Calculated properties

ordered Hg₀.₂Cd₀.₈S₀.₂Se₀.₈ (space group R3m, #160) was studied in PET-OMAD-S (machine-learned potential), where its elastic stiffness constant C44 equals 12.35 GPa, its VRH Poisson's ratio equals 0.374, its longitudinal sound speed in the polycrystalline material equals 3.455 km s⁻¹, its isotropic aggregate VS equals 1.550 km s⁻¹ and its Debye temperature (elastic) equals 172.3 K.
kesterite-type SnNiCu₂S₄ was studied in TASK, where its net spin moment equals 0.2 μB per atom.
Within MACE-MPA-0 (machine-learned potential), ordered TiPtNiIn₀.₅Al₀.₅ (space group P4̄m2, #115) (at a pressure of 6 GPa) is found to have an average volume per atom of 14 Å^3/atom.
GaYN₂ (space group R3m, #160) was studied in MS1, where its calculated smallest direct gap equals 1.473 eV.
MgRb₂CsI₅ (space group Immm, #71) was studied in hybrid DFT (HSE06), where its calculated smallest direct gap equals 3.975 eV.
Within PET-OMat-S (machine-learned potential), In4GaBSb6 (space group C222) is found to have a modulus of rigidity (Hill average) of 21.63 GPa, an isotropic Young's modulus in the Voigt–Reuss–Hill (VRH) scheme of 55.55 GPa, a VRH Poisson's ratio of 0.284, a Vickers hardness (empirical model) of 3.267 GPa, a longitudinal sound speed in the polycrystalline material of 3.606 km s⁻¹ and an isotropic aggregate VS of 1.981 km s⁻¹.
Within DFT-PBEsol, Au2Al (space group Cmmm) is found to have an average volume per atom of 16 Å^3/atom.
Within DFT (r2SCAN), Cu₂ZrSr (space group P4/mmm, #123) is found to have a basal-plane ρλ of 10.30 10⁻¹⁶ Ω m² and an out-of-plane (c-axis) ρλ product of 35.94 10⁻¹⁶ Ω m².
Measurements on TiO2 (TiO2 (B), C2/m) find a band gap of 3.0 eV (n-type). Within HISS, TiO₂(B) (under +2.25% shear between [001] and [010]) is found to have a calculated bandgap of 5.1 eV.
Within DFT (r2SCAN), BaYNO (space group P4/mmm) is found to have an average volume per atom of 18 Å^3/atom.
CaLaCdCu (space group F-43m) was studied in DFT (LDA), where its average volume per atom equals 24 Å^3/atom.
Zn₂Sc (space group Fd3̄m, #227) was studied in r2SCAN+D3(BJ)-ATM, where its heat of formation equals -0.4 eV atom⁻¹.
Within PET-OMat-S (machine-learned potential), Hf2AlSiGe (space group Imm2) is found to have an average volume per atom of 17 Å^3/atom.
Within DFT (LDA), HfZrPtSe6 (space group P3m1) (+1% biaxial strain in the (0001) plane, other dimensions held) is found to have a calculated bandgap of 0.0 eV.
Measurements on unstrained PtTe2 (P-3m1) find a volume of 24.43 Å³/atom (diffraction). moncheite (PtTe₂) (-1% axial strain in the [112̄0] direction) was studied in PET-OMat-S (machine-learned potential), where its average volume per atom equals 26 Å^3/atom.
Al₃P₂As (space group I4̄m2, #119) (+1% (001) biaxial strain) was studied in PBEsol on HSE06 bands with spin–orbit coupling, where its one-third of the trace of the electron mobility tensor at 300 K equals 615.8 cm²/(V s), its average in-plane electron mobility at 300 K (strain plane) equals 771.8 cm²/(V s), its electron mobility μ⊥ (perpendicular to the strained plane, T = 300 K) equals 304.0 cm²/(V s), its p-type carrier mobility at 300 K (orientational average) equals 151.1 cm²/(V s), its average hole drift mobility in the plane of strain at 300 K equals 148.6 cm²/(V s) and its μh (300 K, perpendicular to the strained plane) equals 156.2 cm²/(V s).
Sc2SnP (space group R-3m) was studied in DFT (r2SCAN), where its heat of formation equals -1.2 eV atom⁻¹.
Within HISS+SOC, Cd2HgSe3 (space group Cm) is found to have an average volume per atom of 28 Å^3/atom.
Within hybrid DFT (HSE06), AgMg₃Ba₂ (space group R3̄m, #166) is found to have a calculated bandgap of 0.0 eV.
GaCo₄Y (space group F4̄3m, #216) (uniaxial strain ∥ [001]: -3%, transverse dimensions constant) was studied in DFT (r2SCAN), where its average nearest-neighbor distance ⟨dNN⟩ equals 2.548 Å, its minimum distance from Co to its nearest neighbors equals 2.416 Å and its maximum distance from Co to its first-shell neighbors equals 2.466 Å.
NbCu₃S₃Se (space group R3m, #160) was studied in DFT (r2SCAN) (remark: without LO-TO splitting), where its ω_max(Γ) equals 428 cm-1.
MnGa (space group P213) (at 10 GPa) was studied in PBEsol+DMFT, where its calculated bandgap equals 0.0 eV.
Within DFT (r2SCAN), TeO₃ (space group R3̄c, #167) (-0.8% (101̄0) biaxial strain) (remark: without LO-TO splitting) is found to have an ω_max(Γ) of 856 cm-1.
Within optB88-vdW, Ru₂Ni₂LaBaGe₄ (space group C222, #21) (remark: doubtful: it includes the strain energy of another functional's geometry) is found to have a heat of formation of -0.5 eV atom⁻¹.